When Ta2TiSi3C6 (P3m1, No. 156) is calculated with r2SCAN, the average volume per atom is 12.1 Å³/atom.
When urea (CH4N2O) (P-421m, No. 113) (at 4 GPa) is calculated with rVV10, the calculated band-gap energy is 4.87 eV. When CH4N2O (P-421m) at ambient pressure is measured, the optical gap is 6.18 eV (optical data).
We ran LDA on WMoSe6 (P3m1) (remark: doubtful: it includes the strain energy of another functional's geometry) and found that its formation energy per atom is 0.23 eV per atom.
We ran BEEF-vdW on Ga3Al3N4P2 (P3m1, No. 156) (ε_[11-20] = -1.5%, uniaxial) and found that its N(E) within ~0.4 eV of EF is 0.053 states/eV per atom.
We ran HSE06 on NaPbCoH6 (Cm, No. 8) (remark: doubtful) and found that its direction-averaged hole mass mh (harmonic mean) is 0.783 m_0.
We ran CHGNet 0.3.0 (machine-learned potential) on Mn2Ru5RhGa4 (Cm, No. 8) (under biaxial strain of +1% in the (010) plane) (remark: not the ground state) and found that its E(ε) − E(0) is 1.184 meV/atom and its mean in-plane normal stress in the tension-positive convention is 1.430 GPa.
We ran SevenNet-l3i5 (machine-learned potential) on HfZrTi2O8 (Cm) (-1.6% biaxial strain in the (001) plane) and found that its E(ε) − E(0) is 3.877 meV/atom and its mean in-plane normal stress in the tension-positive convention is -2.917 GPa.
When lithium niobite (LiNbO2) (ε_[11-20] = -2.4%, uniaxial) is calculated with TASK, the electron band mass is 1.24 m_0.
We ran EAM (force field) on TiTaCo4Pt2 (Pmm2) (remark: without LO-TO splitting) and found that its highest optical phonon frequency at Γ is 297 1/cm.
We ran TPSSh on Ba3P2O2S6 (P-3m1) and found that its calculated band-gap energy is 2.98 eV.
When ordered ZnSe0.125Te0.875 (Pmm2, No. 25) (+3.6% [100]/[001] shear strain) is calculated with optB88-vdW+U, the median energy of optical transitions is 4.362 eV, the E(ε) − E(0) is 3.405 meV/atom and the shear component of the stress tensor is 1.072 GPa.
When Mg4CoCu3 (P4/mmm, No. 123) is calculated with PBEsol, the net magnetization is 0.11 μ_B/atom.
When Ru2IrO6 (P-3m1, No. 164) is calculated with MACE-MPA-0 (machine-learned potential), the compression modulus is 315 GPa.
When CoPt3Ni4 (C2/m, No. 12) is calculated with PBEsol, the average volume per atom is 12.4 Å³/atom.
When GaAlPAs (P3m1) (+3% biaxial strain in the (0001) plane) is calculated with LDA (VWN), the direction-averaged hole mass mh (harmonic mean) is 0.325 m_0.
We ran HSE06+D3(BJ) on Sn3S4Te2 (P3m1) (+2% biaxial strain in the (0001) plane) and found that its N(E) within ~0.2 eV of EF is 0.082 states/eV per atom.
When copper(II) hexafluorozirconate (CuZrF6) (I4/m, No. 87) is calculated with HLE17, the net magnetization is 0.13 μ_B/atom.
When Li4NCl (R-3m, No. 166) is calculated with optB88-vdW, the average volume per atom is 12.5 Å³/atom.
When FePdB2 (Imma, No. 74) is calculated with MACE-MPA-0 (machine-learned potential), the average volume per atom is 9.2 Å³/atom.
When Cu2HgSnSTe3 (Cm, No. 8) is calculated with HSE06 (remark: doubtful: it includes the strain energy of another functional's geometry), the formation energy per atom is -0.28 eV per atom.
We ran LDA on AlB2-type niobium diboride (+4.5% [11-20]/[0001] shear strain) and found that its N(E) within ~0.2 eV of EF is 0.336 states/eV per atom, its mean magnitude of the group velocity on the Fermi surface is 8.157 10⁵ m/s, its E(ε) − E(0) is 13.72 meV/atom and its shear component of the stress tensor is 10.65 GPa.
When CBr4N2S3 (Pna21) (at 2 GPa) is calculated with r2SCAN+D3(BJ) (remark: without LO-TO splitting), the highest optical phonon frequency at Γ is 1343 1/cm.
We ran r2SCAN on Cd3Be2Te5 (Imm2, No. 44) and found that its transverse elastic wave velocity in the polycrystal is 1.947 km s⁻¹ and its θD from the mean sound velocity is 209.3 K.
When C14H8ClNO2 (P212121) (at 1.5 GPa) is calculated with rVV10, the average volume per atom is 9.5 Å³/atom. Measurements on C14H8ClNO2 (P212121) at ambient pressure find a volume of 10.99 Å³/atom (294 K, diffraction).